DFT results

formula, symmetry, case, method, remark, result, experiment
GeBi2Te4, R-3m, external pressure of 1.5 GPa, r2SCAN+rVV10, -, calculated E_g (direct) 0.663 eV, GeBi2Te4 (R-3m) at ambient pressure: band gap 0.2 eV
B2 CoFe, -, "-3% (111) biaxial strain, out-of-plane dimension fixed", EAM (force field), -, minimum optical phonon frequency ω_min at the Γ point (imaginary modes negative) 297.7 cm⁻¹, -
Cs2KNaOAt2, Immm, -, PET-MAD-S 1.6 (machine-learned potential), -, G_H 5.53 GPa; Young's modulus (Voigt–Reuss–Hill average) 14.23 GPa; highest Γ-point phonon frequency of the simulation cell 255.4 cm⁻¹; Poisson's ratio (Hill) 0.287; polycrystalline longitudinal sound velocity 2.046 km/s; transverse acoustic velocity v_T in polycrystalline form 1.118 km/s, -
Zr2CuZn6, P6/mmm, -, PET-OMAD-S (machine-learned potential), -, atomic volume 15.4 Å³ per atom, -
Mg2Cd2Hg2TeS5, C2, uniaxial [010] strain of -1.5%, HSE06, -, atomic volume 26.1 Å³ per atom, -
LuBiO4, P2/c, -, PET-OMat-S+D3(BJ) (machine-learned potential), -, atomic volume 12.7 Å³ per atom, -
NiAlGe, F-43m, -, HSE06, -, atomic volume 14.5 Å³ per atom, -
Ga4SbAsBi2, I-4, -, r2SCAN, without LO-TO splitting, ω_max(Γ) 235 cm⁻¹, -
ZnBi2SnO6, R3, -, GW (G0W0 from PBEsol), -, calculated E_g (direct) 4.325 eV, -
Na2ZnO2, R-3m, -, PBEsol, -, formation energy -1.12 eV atom⁻¹, "Na2ZnO2 (phase not stated): formation enthalpy -188 kcal/mol, or -1.63 eV/atom (298 K)"
CoAl2, Fm-3m, with the lattice vectors of PtAl2, HSE06, -, electronic DOS in a window of about ±0.2 eV centered on the Fermi energy 0.298 states/eV per atom; spin polarisation of the electronic states near the Fermi level -7.69 %; largest local magnetic moment (spin contribution) 1.929 μ_B, -
B3PAsSb, Cm, -, PET-OMat-S (machine-learned potential), -, formation energy 0.05 eV atom⁻¹, -
K2AgI2Br, Immm, -, HSE06, -, calculated E_g 3.38 eV, -
W2IrNiCu2Al2, P-4m2, -, PBEsol, -, minimum optical phonon frequency ω_min at the Γ point (imaginary modes negative) 32.28 cm⁻¹, -
Fe8Co2InSn, I4/mmm, -, r2SCAN, -, formation energy 0.08 eV atom⁻¹, -
Mn2CoSn, F-43m, -, MACE-MPA-0 (machine-learned potential), -, atomic volume 13.8 Å³ per atom, -
Nb2Ga3Pd3, C222, -, HSEsol, -, calculated E_g 0.00 eV, -
InAl3As2SbP, Pm, -, PBEsol, -, calculated E_g (direct) 0.514 eV, -
ZrTiCl5F, I4mm, -, r2SCAN, not the ground state, calculated E_g 0.00 eV, -
ZrAgAu4, F-43m, -, LDA, -, atomic volume 17.9 Å³ per atom, -
Ta3Ir5, Amm2, -, MS2, -, electronic DOS in a window of about ±0.2 eV centered on the Fermi energy 0.539 states/eV per atom, -
SrHgF4, P4/mmm, -, HSE06, -, mass density 6.541 g cm⁻³; avg. NN distance r_NN 2.451 Å; a 4.031 Å; c 5.690 Å; average distance from the Sr site to its 8 nearest neighbors 2.491 Å, -
ordered In0.2Al0.8N, Imm2, -, rMGGAC, -, calculated E_g (direct) 3.016 eV, "In0.2Al0.8N (alloy, P63mc): band gap 4.24 eV (film, along c, 300 K, spectroscopic ellipsometry)"
GaAlIn2N4, Pc, -, r2SCAN+D3(BJ)-ATM, -, atomic volume 12.9 Å³ per atom, -